First-principles data

At the SCAN level, orthorhombic hafnium silicate (HfSiO4) (space group No. 65) shows an E_form of -3.25 eV per atom. When HfSiO4 (hafnon (zircon structure), I41/amd) is measured, the formation enthalpy is -2050.6 kJ/mol (298 K, drop solution calorimetry). According to vdW-DF-C09, cubic PbHfO3 (space group Pm-3m) has a cell volume per atom of 14.1 Å^3/atom. In experiments on PbHfO3 (Pbam), the volume is 14.10 Å³/atom (100 K, diffraction). According to GGA-PBEsol, trigonal SnSiC2 (space group No. 156) has a CBM effective mass of 0.33 mₑ. At the GGA-PBEsol level, tetragonal Pb2HfSnO6 (space group No. 123) shows a cell volume per atom of 13.6 Å^3/atom.